Compound; Space group; System; Method; Remark; Calculated smallest direct gap [eV]; expt.
hexagonal InGaS₂; #187; 1 GPa; r2SCAN+D3(BJ)-ATM; -; 1.552; -
wurtzite MgO; P63mc; +1.5% biaxial strain in the (0001) plane; GW (G₀W₀@PBE); -; 5.371; unstrained MgO (Fm-3m): band gap 7.8 eV
Ge2CO2; -; sheet; GLLB-SC; -; 3.674; -
tetragonal Mg₂CdZnO₄; #123; under biaxial strain of +1.5% in the (001) plane; LDA (VWN); doubtful: the gap is so narrow that the bands may be crossed or inverted; 2.111; -
trigonal titanium orthosilicate; #164; -; DFT (r2SCAN); -; 3.726; -
cesium silver bismuth chloride double perovskite; -; -; DFT (r2SCAN); -; 3.184; -
tetragonal Ba₂LiInO₄; #123; -; PBEsol+D3; -; 1.891; -
h-boron nitride; -; under biaxial strain of -2% in the (0001) plane; rVV10; -; 3.771; BN (hexagonal (layered), P63/mmc): smallest direct gap 6.42 eV (film, 300 K, photocurrent excitation spectroscopy)